Q: What does r2SCAN+U give for ZnV3O(PO4)3 (P21)?
A: The E_f is -2.43 eV per atom.

Q: What does r2SCAN give for Hf2ZrN4 (I-42d)?
A: The E_f is -1.77 eV per atom.

Q: What does r2SCAN give for Au4HfPd4 (I4/mmm, tetragonal)?
A: The E_f is -0.46 eV per atom.

Q: What does r2SCAN give for Mg8ZnN6 (C2/m)?
A: The E_f is -0.70 eV per atom.

Q: What does r2SCAN give for CrB-type AlHf (Cmcm, orthorhombic)?
A: The E_f is -0.45 eV per atom.
Experimentally, it has a formation enthalpy of -79.79 kJ/mol (direct synthesis calorimetry).

Q: What does r2SCAN+U+rVV10 give for CrO14P4V (P1, triclinic)?
A: The E_f is -2.36 eV per atom.

Task: estimate the HSE06 result for Cu2GeMgSe4 (I-42m, tetragonal).
Answer: E_f -0.62 eV per atom

Q: What does r2SCAN give for Nb2CH2 (P-3m1, trigonal)?
A: The E_f is -0.48 eV per atom.

Q: What does r2SCAN+U give for F48Gd7InV8 (Fm-3m, cubic)?
A: The E_f is -3.64 eV per atom.

Q: What does r2SCAN+rVV10 give for La3SiSn (Cmmm, orthorhombic)?
A: The E_f is -0.77 eV per atom.

Q: What does r2SCAN give for MnPd3Pt4 (I4/mmm, tetragonal)?
A: The E_f is -0.27 eV per atom.

Q: What does PBEsol give for Ba3GaZn2 (C2/c, monoclinic)?
A: The E_f is -0.24 eV per atom.

Task: estimate the r2SCAN result for C4HfTa3 (R-3m, rhombohedral).
Answer: E_f -0.81 eV per atom

Task: estimate the HSEsol result for CaSb2Te4 (R-3m).
Answer: E_f -0.58 eV per atom

Q: What does r2SCAN give for CuO8W2Y (P2/c, monoclinic)?
A: The E_f is -2.46 eV per atom.

Task: estimate the r2SCAN+rVV10 result for Pb8Te (I4/mmm, tetragonal).
Answer: E_f -0.01 eV per atom